Calculations on CsCl-type ZnLa (space group Pm-3m, No. 221) with DFT-PBEsol yield a volume per atom of 25.1 A^3/atom. Measurements on it find a volume of 26.37 Å³/atom (diffraction).

With DFT-PBE, we obtain for BNT (space group C2/m, No. 12) a volume per atom of 15.8 A^3/atom.

Calculations on Ti<sub>2</sub>RuBiO<sub>6</sub> (space group R3, No. 146) with SevenNet-l3i5 (machine-learned potential) yield a volume per atom of 11.7 A^3/atom.

Calculations on HfZr2NbN4 (space group R3m) (-0.75% uniaxial strain along [0001]) with DFT (r2SCAN) yield a volume per atom of 11.6 A^3/atom.

Calculations on Fe2CoNi (space group P4/mmm) (-0.75% uniaxial strain along [100]) with MEAM (force field) yield a volume per atom of 11.4 A^3/atom.

Calculations on Pb<sub>6</sub>SeTe<sub>5</sub> (space group P-3m1, No. 164) (uniaxially strained by -1% along [11-20]) with GFN1-xTB (tight binding) yield a volume per atom of 29.4 A^3/atom.

Calculations on FeV<sub>6</sub>Ge (space group Pm-3, No. 200) with MACE-MPA-0 (machine-learned potential) yield a volume per atom of 12.7 A^3/atom.

With DFT (r2SCAN), we obtain for ScYN<sub>2</sub> (space group P4/mmm, No. 123) a volume per atom of 13.2 A^3/atom.

Calculations on α-quartz germanium(IV) oxide (space group P3<sub>1</sub>21, No. 152) with rigid-ion Morse (force field) yield a volume per atom of 16.6 A^3/atom. In experiments on it, the volume is 13.53 Å³/atom (diffraction).

With DFT (LDA), we obtain for wurtzite indium monoantimonide a volume per atom of 33.1 A^3/atom. In the lab, InSb (F-43m) shows a volume of 34.12 Å³/atom (diffraction).

With DFT-PBE, we obtain for GeTi<sub>3</sub>O<sub>8</sub> (space group P-4m2, No. 115) a volume per atom of 11.6 A^3/atom.

Calculations on Pr<sub>2</sub>CN<sub>2</sub>O<sub>2</sub> (space group P-3m1, No. 164) (uniaxially strained by -0.75% along [11-20]) with DFT-PBEsol yield a volume per atom of 15.1 A^3/atom.

With DFT-PBE, we obtain for GeSb2S4 (space group I-4m2) a volume per atom of 23.6 A^3/atom.

Calculations on Al3PAs2 (space group I-4m2) (-0.75% uniaxial strain along [100]) with GFN1-xTB (tight binding) yield a volume per atom of 21.5 A^3/atom.

With DFT-PBEsol, we obtain for BiNbLi<sub>2</sub>Se<sub>6</sub> (space group R-3, No. 148) a volume per atom of 22.2 A^3/atom.

Calculations on In<sub>4</sub>Cu<sub>3</sub>Au (space group P3m1, No. 156) with DFT-PBEsol yield a volume per atom of 18.5 A^3/atom.

With DFT-PBEsol, we obtain for Sn<sub>2</sub>Ge<sub>3</sub>Si<sub>7</sub> (space group Cm, No. 8) (uniaxially strained by -1.5% along [001]) a volume per atom of 22.4 A^3/atom.

Calculations on Ni<sub>6</sub>BSi<sub>2</sub> (space group P-62m, No. 189) with DFT (r2SCAN) yield a volume per atom of 10.0 A^3/atom. Measurements on it find a volume of 10.38 Å³/atom (diffraction).

With DFT-PBEsol, we obtain for HfTi6C2N5 (space group R3m) (-2.4% biaxial strain in the (0001) plane) a volume per atom of 9.5 A^3/atom.

Calculations on elemental silicon (space group I4/mmm, No. 139) (initially I4/mmm) with DFT (r2SCAN) yield a volume per atom of 14.0 A^3/atom. In the lab, Si (Fd-3m) shows a volume of 20.02 Å³/atom (diffraction).

Calculations on AlGa<sub>5</sub>As<sub>6</sub> (space group P3m1, No. 156) with DFT-PBEsol yield a volume per atom of 22.7 A^3/atom.

With DFT-PBE, we obtain for SrCaFeNbO6 (space group F-43m) (under 10 GPa pressure) a volume per atom of 11.2 A^3/atom.

Calculations on rock-salt CsBr (space group Fm-3m) with DFT (LDA) yield a volume per atom of 44.1 A^3/atom.

Calculations on Ni<sub>2</sub>PdPtSi<sub>4</sub> (space group Pm, No. 6) (-1.2% biaxial strain parallel to (001)) with DFT (r2SCAN) yield a volume per atom of 13.2 A^3/atom.